Computed values

| compound | space group | case | functional | remark | result | expt. |
|---|---|---|---|---|---|---|
| Hf2ZrTiCl12 | P-31m | - | PBE+D3(BJ) | doubtful: the k-mesh, or the interpolation on it, may be too coarse | magnetic moment per atom 0.04 μB/atom | - |
| (001) HfTiO₄ surface | P2/c | slab thickness = 5.0 Å | MACE-MPA-0 (machine-learned potential) | - | surface energy 1.05 J/m² | - |
| W₂MoPtTe₈ | Pm | - | PBE+D3(BJ) | - | D(E) averaged from about 0.4 eV below to about 0.4 eV above EF 0.487 states/eV per atom | - |
| (100) GaIn₂NAs₂ surface | I-4m2 | slab thickness = 4.0 Å | PBE+D3(BJ) | - | IP 4.54 eV | - |
| (10-10) NbMo₂ surface | P-3m1 | slab thickness = 7.7 Å | MACE-MPA-0 (machine-learned potential) | - | surface energy 3.01 J/m² | - |
| (111) PdTe₂ surface | Pa-3 | slab thickness = 3.8 Å | r2SCAN | - | surface energy 0.61 J/m² | - |
| CdZnSSe | P3m1 | neutral Cd vacancy (next to 3 S and 1 Se), 32-atom cell | PBE | - | mean outward displacement of first-shell atoms from the defect site -0.139 Å; displacement d_max of the most displaced host atom 0.164 Å | - |
| Cd₂AsBr | R3m | - | LDA | doubtful: it includes the strain energy of another functional's geometry | formation enthalpy -0.32 eV/atom | - |
| (11-20) InGaAs₂ surface | P3m1 | slab thickness = 6.2 Å | r2SCAN0 | - | calculated lowest direct bandgap 2.404 eV | bulk Ga0.5In0.5As (alloy, F-43m): band gap 0.75 eV |
| beta-MoSi₂ | P6₂22 | point defect Bi_Si, 1 in every 18 substituted | PET-OMat-S (machine-learned potential) | - | energy of substitution 4.17 eV | - |
| SiGe | P-1 | point defect Co_Si (next to 1 Ge and 3 Si), 1 in every 16 substituted | PBE | doubtful: it includes the strain energy of another functional's geometry | energy of substitution 1.32 eV | - |
| Na₂NiAlF₇ | Imma | neutral point defect V_Ni, 44-atom host supercell | r2SCAN | doubtful | total spin magnetic moment of the cell 4 μB; maximum local spin moment 1.418 μB | - |
| (110) BeCo₂Si surface | Fm-3m | slab thickness = 7.5 Å | PBEsol | - | workfunction 5.18 eV | - |
| Ga₃Al₂InN₆ | P31m | - | PBEsol0 | - | calculated energy gap 4.02 eV | - |
| GeSi4 | R3m | Ga substituting for Ge (site 1 of 2), 16.7% Ga | PBEsol | - | lattice parameter along the a axis 3.870 Å; cell parameter along the c axis 47.51 Å; mean dopant-site bond length (CN = 4) 2.378 Å; atomic volume change ΔΩ/Ω0 0.050 % | - |
| marcasite-type RuAs₂ | Pnnm | neutral point defect As_Ru, Ru-rich limit, 24-atom supercell | rSCAN | doubtful: it includes the strain energy of another functional's geometry | defect formation energy 5.00 eV | - |
| (010) Ru₂P surface | Pnma | slab thickness = 5.8 Å | PBEsol | - | D(E) averaged from about 0.2 eV below to about 0.2 eV above EF 1.125 states/eV per atom | - |
| zircon-type ScPO4 | I41/amd | - | PBE | - | lattice parameter along the a axis 6.673 Å; cell parameter along the c axis 5.822 Å; volumetric mass density 3.585 g/cm3; mean nearest-neighbour (NN) spacing 1.659 Å; mean bond length at the P site for 4-fold coordination 1.553 Å | a = 6.574, c = 5.791 Å (diffraction), density 3.71 g/cm³ (pretulite, calculated from X-ray cell) |
| (100) TiVO₄ surface | I-4m2 | slab thickness = 3.8 Å | r2SCAN | - | CBM depth below vacuum 4.72 eV | - |
| B2 AuMg | - | - | PBEsol | - | V/N 17.3 Å^3/atom | volume 17.31 Å³/atom (diffraction) |
| CdCr₂S₄ thiospinel | - | - | LDA | - | maximum local spin moment 2.919 μB | ordered moment 3 μB (normal cubic spinel, single crystal, for Cr, 2 K, SQUID magnetometry) |
| (100) PtCu₂ surface | C2/m | slab thickness = 7.9 Å | PBEsol | doubtful | D(E) averaged from about 0.2 eV below to about 0.2 eV above EF 0.533 states/eV per atom | - |
| PdPt2Co3O6 | C2/m | (010) surface, 8.4 Å film | SevenNet-0 (machine-learned potential) | - | surface energy 0.65 J/m² | - |
| ZrVSi | P4/nmm | - | PBE | - | calculated energy gap 0.00 eV | - |
| Pd | Fm-3m | - | PBEsol | - | D(E) averaged from about 0.2 eV below to about 0.2 eV above EF 2.126 states/eV per atom; Fermi velocity averaged over the Fermi surface 3.001 10⁵ m/s | - |
| Ga₈TeSe₇ | P3m1 | neutral point defect V_Ga (site 1 of 8), 48-atom supercell, elemental reference states | MACE-MPA-0 (machine-learned potential) | doubtful: it includes the strain energy of another functional's geometry | defect formation energy 2.13 eV | - |
| ReAg₂Cl₆ | R-3 | sheet, 2 ML | LDA | - | maximum local spin moment 2.035 μB | - |
| Be6TeSe5 | Cm | - | PBE | - | V/N 18.3 Å^3/atom | - |
| CoPd | R-3m | - | PBE | - | lattice parameter along the a axis 2.683 Å; cell parameter along the c axis 12.87 Å | - |
| InAlSb₂ | P-4m2 | neutral point defect Al_In, 32-atom host supercell | PBEsol | - | mean outward displacement of first-shell atoms from the defect site -0.117 Å; displacement d_max of the most displaced host atom 0.117 Å | - |
| (10-11) α-MoB₂ surface | P6/mmm | slab thickness = 8.2 Å | r2SCAN | - | calculated energy gap 0.00 eV | bulk MoB2 (hexagonal, P6/mmm): band gap 0 eV (metallic, no gap) |
| brizziite (NaSbO₃) | - | (10-11) surface plane, slab thickness = 9.0 Å | PBE | - | mean nearest-neighbour (NN) spacing 2.046 Å; z_max − z_min of the slab's atomic positions 8.674 Å; minimum distance between any two atoms 1.867 Å | - |